Computed values

r²SCAN+D3(BJ) predicts that PHF2 in P212121 (remark: doubtful) has an electron effective mass of 0.77 m_0. HSE06@PBE gives thortveitite-type indium germanate in C2/m ([010] axis strained uniaxially by -2%) a theoretical band gap E_g of 3.76 eV. Measurements on unstrained In2Ge2O7 (C2/m) find a band gap of 4.43 eV. GFN1-xTB (tight binding) gives In6PAs5 in P3m1 (remark: without LO-TO splitting) a highest-frequency Γ mode without LO–TO splitting of 335 1/cm. PBE+D3(BJ) gives tellurium in C2/m a mass per unit volume of 6.820 g/cm³, a nearest-neighbor distance averaged over all atoms of 3.122 Å, a lattice parameter a of 7.622 Å, a unit cell dimension b of 4.439 Å, a lattice parameter c of 5.510 Å and a cell angle beta (conventional cell) of 90.32 deg. When Te (rhombic (as listed), metallic) is measured, the density is 6.25 g/cm³. PET-MAD-S 1.6 (machine-learned potential) predicts that ThCr2Si2-type KNi2Se2 in I4/mmm (at 1.5 GPa) has a V/N of 19.3 Å^3/atom. As measured, KNi2Se2 (I4/mmm) at ambient pressure has a volume of 20.49 Å³/atom (300 K, diffraction). PET-OMat-S (machine-learned potential) predicts that TiCoRu3Si10 in R3m has a C44 of 86.96 GPa, a Voigt-Reuss-Hill Poisson ratio ν_VRH of 0.354, a polycrystalline longitudinal elastic wave velocity v_l of 6.444 km/s, a transverse sound velocity v_t of the polycrystalline aggregate of 3.060 km/s and a Debye temperature from elastic constants of 415.4 K. PW91 gives RuPtNi2Ge4 in Pm (remark: doubtful: it includes the strain energy of another functional's geometry) an E_form of -0.31 eV per atom. DFT (r2SCAN) predicts that TiV3O8 in Cm has an average DOS within approximately ±0.4 eV of the Fermi level of 0.246 states/eV per atom, a spin polarization around the Fermi energy of 99.72 % and a maximum local spin moment of 1.230 μ_B. DFT (r2SCAN) gives MnFePtNi5 in Pmm2 a theoretical band gap E_g of 0.00 eV. PBE+D3(BJ) gives MoSSe in P-6m2 (+3.6% biaxial strain parallel to (0001)) (remark: doubtful: the gap is so narrow that the bands may be crossed or inverted) a theoretical band gap E_g of 0.03 eV. Experimentally, MoSSe (Janus 1H monolayer, P3m1) has an optical gap of 1.75 eV (monolayer, 77 K, photoluminescence). DFT-PBE gives Hf2CoNi3Si4 in C222 (+0.75% biaxial strain parallel to (001)) a net spin moment of 0.09 μB/atom. Stillinger-Weber (force field) predicts that Zn2SSe in P3m1 ([11-20] axis strained uniaxially by +3%) has an energy difference ΔE with respect to the unstrained lattice of 4.985 meV per atom and a uniaxial stress σ (positive in tension) of 2.551 GPa. hybrid DFT (HSE06) predicts that SrY2CoO5 in Immm (spins alternating (110) planes) has a net spin moment of 0.00 μB/atom. DFT (r2SCAN) predicts that a sheet of Ge2S3Se has a directional harmonic mean hole mass ⟨1/m_h*⟩⁻¹ of 0.355 m_0. DFT-PBEsol predicts that PbFe2HfO6 in P4/mmm (under 6 GPa) (remark: doubtful) has a maximum local spin moment of 1.523 μ_B. PET-MAD-S 1.6 (machine-learned potential) predicts that rocksalt silicon carbide has a relative total energy (P63mc phase taken as zero) of 795.8 meV per atom. hybrid DFT (HSE06) gives Li8HfO6 in R-3 a theoretical band gap E_g of 7.19 eV. DFT (r2SCAN) gives TiTa2NbO8 in Immm a lattice parameter a of 5.915 Å, a unit cell dimension b of 6.802 Å, a lattice parameter c of 6.869 Å, a mass per unit volume of 7.579 g/cm³, a nearest-neighbor distance averaged over all atoms of 2.009 Å and a shortest Nb–X distance (X in the first shell) of 2.025 Å. DFT (LDA) predicts that NiPtF6 in R-3 (-0.75% biaxial strain parallel to (0001)) has a (0001) out-of-plane strain of 0.731 %. DFT-PBE gives rhombohedral BiFeO3 in R3c (+3% biaxial strain in the (0001) plane) (remark: doubtful) a theoretical E_g (direct) of 1.060 eV. DFT-PBE gives TiNbC2 in P4/mmm an E_form of -0.79 eV per atom. PET-OMAD-S (machine-learned potential) predicts that IrRhPt6 in P-6m2 has a V/N of 14.7 Å^3/atom. MACE-MPA-0 (machine-learned potential) gives zincblende gallium(III) nitride (+1.5% strain along the [111] axis, no transverse cell relaxation) a lowest q = 0 optical phonon frequency ν_opt (minus sign if imaginary) of 480.6 1/cm. RPBE gives AgAu2Pt in F-43m (remark: without LO-TO splitting) a highest-frequency Γ mode without LO–TO splitting of 149 1/cm.